[r2SCAN+D3(BJ)] t-Te: calculated smallest direct gap = 0.316 eV; vs measured: band gap = 0.33 eV
[PBE0@PBE] ZnSe (space group P63mc), on the lattice of ZnS: calculated smallest direct gap = 3.670 eV; vs measured: unstrained ZnSe (wurtzite, P63mc): band gap = 2.8 eV (300 K, direct)
[GW (G₀W₀@PBE)] CdZnSSe (space group Pmm2), at 1.5 GPa: calculated smallest direct gap = 1.892 eV; vs measured: Cd0.5Zn0.5S0.5Se0.5 (wurtzite, P63mc): band gap = 2.45 eV (film, 300 K, optical transmission)
[PBEsol] Li4ClI3 (space group Cm), at 0.5 GPa: calculated smallest direct gap = 4.134 eV
[HSE06@PBE] ordered W0.75Mo0.25Te2 (space group P-6m2), -1.2% uniaxial strain along [11-20]: calculated smallest direct gap = 1.483 eV
[LDA] TiO2 (space group P3_121), -1% uniaxial strain along [0001]: calculated smallest direct gap = 3.315 eV; vs measured: unstrained TiO2 (anatase, I41/amd): smallest direct gap = 3.98 eV (experiment quoted from earlier work)
[PBEsol] In2Al5As7 (space group I-4m2), +3% biaxial strain in the (110) plane, other dimensions held: calculated smallest direct gap = 0.590 eV
[PBE0] cubic perovskite CaSnO3, at 4 GPa: calculated smallest direct gap = 5.064 eV
[SCAN] HfSiO4 (space group F-43m): calculated smallest direct gap = 5.313 eV
[HSE06@PBE] HfO2 (space group P4_2/nmc), +1.5% biaxial strain in the (001) plane, other dimensions held: calculated smallest direct gap = 6.435 eV; vs measured: unstrained HfO2 (phase not stated): smallest direct gap = 5.9 eV
[GFN1-xTB (tight binding)] ordered MoS0.25Se1.75 (space group P3m1) (remark: doubtful: it relaxed to a cell whose proportions differ from the given one's by over 8%): calculated smallest direct gap = 0.670 eV
[HSE06] Ge5Si3 (space group P3m1), -3.6% uniaxial strain along [0001], other dimensions held (remark: doubtful: the step to a band edge, which was taken from another method's bands, may not hold here): calculated smallest direct gap = 0.543 eV